Calculated properties

BaSrHf2O6 [P4/mmm, #123] (uniaxial strain ∥ [110]: -1%) was studied in RPBE, where its volume equals 14.7 Å³ per atom.
Experiment gives Fe0.5Ni0.5 (alloy, Fm-3m) a saturation moment per atom of 1.65 μB (magnetisation). Within DFT-LDA, NiFe [Pm-3m] is found to have a net magnetic moment of 1.69 μB per atom.
CaCdO2 [P4/mmm, #123] ((001) plane strained biaxially by +1.2%) was studied in PET-OMAD-S (machine-learned potential), where its energy relative to the unstrained cell equals 2.701 meV/atom and its mean in-plane stress, positive in tension equals 2.651 GPa.
WMoS2Se2 [Pm, #6] (uniaxial strain ∥ [100]: +1.5%) was studied in PBE+D3(BJ) (remark: without LO-TO splitting), where its highest zone-center phonon frequency equals 424 cm⁻¹.
Within MACE-MPA-0 (machine-learned potential), Ag2PdPbO4 [I-4m2] is found to have a volume of 14.2 Å³ per atom.
CuCd5O6 [P31m, #157] was studied in MACE-MPA-0 (machine-learned potential), where its shear modulus (Hill average) equals 15.96 GPa, its Young's modulus (Hill average) equals 45.34 GPa, its elastic constant C11 equals 121.3 GPa, its elastic constant C12 equals 90.74 GPa, its elastic constant C13 equals 80.39 GPa and its elastic constant C33 equals 109.7 GPa.
HCoSe2 [Cmcm, #63] (external pressure of 2.5 GPa) was studied in r²SCAN, where its lattice constant a equals 3.530 Å, its lattice constant b equals 15.34 Å, its lattice constant c equals 4.721 Å, its density equals 5.661 g/cm³, its mean distance to the nearest neighbour equals 2.042 Å and its shortest distance from H to its first shell of neighbours equals 1.734 Å.
WCrSiN [Pmm2, #25] was studied in GGA-PBE, where its density equals 9.714 g/cm³, its mean distance to the nearest neighbour equals 2.166 Å, its lattice constant a equals 2.754 Å, its lattice constant b equals 2.907 Å, its lattice constant c equals 5.934 Å and its mean distance from the Cr site to its 2 nearest neighbours equals 2.033 Å.
Within AM05, Hf3B2 [P6_3/mmc, #194] is found to have a density of states within about 0.2 eV of the Fermi level of 0.653 states/eV per atom.
Within LDA+U, sulvanite-type copper tantalum selenide [P-43m, #215] (uniaxial strain ∥ [111]: +1.6%) is found to have a volume of 21.4 Å³ per atom.
Mg5Zn2O7 [Immm, #71] was studied in vdW-DF-cx, where its formation energy equals -2.54 eV per atom.
Within Stillinger-Weber (force field), 15R-zinc monosulfide [R3m, #160] (uniaxial strain ∥ [11-20]: -3.6%) is found to have an energy relative to the unstrained cell of 7.675 meV/atom and a uniaxial stress, positive in tension of -4.170 GPa.
Experimentally, Sb2SeTe2 (R-3m) has a volume of 30.32 Å³/atom (302 K, diffraction). tetradymite-type Sb2SeTe2 was studied in DFT-LDA, where its volume equals 28.7 Å³ per atom.
Co3PdNi3 [R3, #146] was studied in revPBE, where its density of states within about 0.2 eV of the Fermi level equals 1.138 states/eV per atom, its spin polarisation near the Fermi level equals -75.03 % and its largest spin moment on one atom equals 1.793 μB.
Within GGA-PBEsol, ordered ZnS0.875Se0.125 [P3m1, #156] ((0001) plane strained biaxially by +1.5%) is found to have a theoretical band gap of 1.61 eV.
Within GGA-PBEsol, SnSi2Ge3 [P3m1, #156] (uniaxial strain ∥ [1-100]: +0.8%) is found to have a mean transverse strain of -0.181 %.